{"compound": "C40 chromium disilicide", "space_group": "#180", "system": "-1.5% biaxial strain in the (0001) plane", "method": "DFT (PBEsol)", "remark": "without LO-TO splitting", "highest Γ-point phonon frequency [cm^-1]": 495, "experiment": "CrSi2 (P6222): highest zone-centre phonon = 456 cm⁻¹ (the highest Raman-active mode, at 295 K, by Raman spectroscopy, on a single crystal)"}
{"compound": "SrMg2ZnGa", "space_group": "#107", "method": "PET-OMAD-S (machine-learned potential)", "remark": "without LO-TO splitting", "highest Γ-point phonon frequency [cm^-1]": 238}
{"compound": "Cd3In", "space_group": "Pm-3m", "method": "r2SCAN meta-GGA", "remark": "without LO-TO splitting", "highest Γ-point phonon frequency [cm^-1]": 117}
{"compound": "In2Te", "space_group": "#63", "system": "-1% biaxial strain in the (100) plane", "method": "PET-OMAD-S (machine-learned potential)", "remark": "without LO-TO splitting", "highest Γ-point phonon frequency [cm^-1]": 121}
{"compound": "ordered SnSe0.8Te0.2", "space_group": "#166", "system": "on the lattice of Pb5Se4Te", "method": "r2SCAN meta-GGA", "remark": "without LO-TO splitting", "highest Γ-point phonon frequency [cm^-1]": 137}
{"compound": "TaMo7", "space_group": "#123", "method": "PET-OMat-S (machine-learned potential)", "remark": "without LO-TO splitting", "highest Γ-point phonon frequency [cm^-1]": 249}
{"compound": "AtI3", "space_group": "#36", "method": "rVV10", "remark": "without LO-TO splitting", "highest Γ-point phonon frequency [cm^-1]": 129}
{"compound": "1T-niobium ditelluride", "system": "-1% uniaxial strain along [1-100]", "method": "rVV10", "remark": "without LO-TO splitting", "highest Γ-point phonon frequency [cm^-1]": 246, "experiment": "unstrained NbTe2 (monoclinic distorted 1T, C2/m): highest zone-centre phonon = 254.1 cm⁻¹ (Raman spectroscopy)"}
{"compound": "Al6PAs5", "space_group": "#21", "system": "-1.5% biaxial strain in the (001) plane", "method": "DFT (PBEsol)", "remark": "without LO-TO splitting", "highest Γ-point phonon frequency [cm^-1]": 420}
{"compound": "α-Bi2SeO5", "method": "rVV10", "remark": "without LO-TO splitting", "highest Γ-point phonon frequency [cm^-1]": 744}
{"compound": "NbRh2Pt", "space_group": "#123", "method": "PET-MAD-S 1.6 (machine-learned potential)", "remark": "without LO-TO splitting", "highest Γ-point phonon frequency [cm^-1]": 209}
{"compound": "HfNbRuN3", "space_group": "#149", "method": "DFT (PBEsol)", "remark": "without LO-TO splitting", "highest Γ-point phonon frequency [cm^-1]": 623}
{"compound": "PdNi2InSb", "space_group": "P3m1", "system": "at 10 GPa", "method": "HSE12", "remark": "without LO-TO splitting", "highest Γ-point phonon frequency [cm^-1]": 306}
{"compound": "Ca6Te2Se3", "space_group": "C2/m", "method": "r2SCAN meta-GGA", "remark": "without LO-TO splitting", "highest Γ-point phonon frequency [cm^-1]": 236}
{"compound": "TiMoPt6", "space_group": "#123", "method": "PET-OMat-S (machine-learned potential)", "remark": "without LO-TO splitting", "highest Γ-point phonon frequency [cm^-1]": 228}
{"compound": "Ir3In2Al", "space_group": "#123", "method": "PET-OMAD-S (machine-learned potential)", "remark": "without LO-TO splitting", "highest Γ-point phonon frequency [cm^-1]": 352}